Eu1 Li2 O4 Si1 in #121 by the Hubbard-I limit (on PBEsol, with multiplets scaled to measurement) → f ion's valence in the Hubbard-I limit 2
Ba1 F6 Sn1 in #148 by r²SCAN → net magnetic moment 0.00 μB per atom
Ni1 Te1 Zn1 in #216 by r²SCAN+rVV10 → formation energy -0.20 eV per atom
MgZr3Pd4 in Im-3m by r²SCAN → formation energy -0.60 eV per atom
Cu1 Se2 Y1 in #14 by r²SCAN+rVV10 → net magnetic moment 0.00 μB per atom
Cu1 P1 S3 in #136 by r²SCAN → volume 21.1 Å³ per atom
Cl7 H3 N2 Si3 in #1 by r²SCAN+D4 → computed band gap 5.19 eV
Hg1 Na2 O2 in #139 by r²SCAN+rVV10 → density 6.19 g/cm³, energy above competing phases -146 meV/atom, cohesive energy 2.97 eV/atom
Mn1 O5 Sr4 in #166 by r²SCAN+U → density 4.83 g/cm³, energy above competing phases 90 meV/atom
F2 Fe1 in #122 by r²SCAN+U → net magnetic moment 0.00 μB per atom [lab value: F2 Fe1 (amorphous): saturation moment per atom = 1.3 μB (film, approximate; saturated at high field, below 21 K, magnetization)]
Ag2 Au1 Ba3 Bi3 in #189, non-spin-polarized by r²SCAN → formation energy -0.84 eV per atom
NaMnO2 in I41/amd by a study of an altermagnet's splitting in HSE06 (with r²SCAN's k-mesh correction) (remark: from a coarse k-mesh) → mean altermagnetic splitting in HSE06 0.082 eV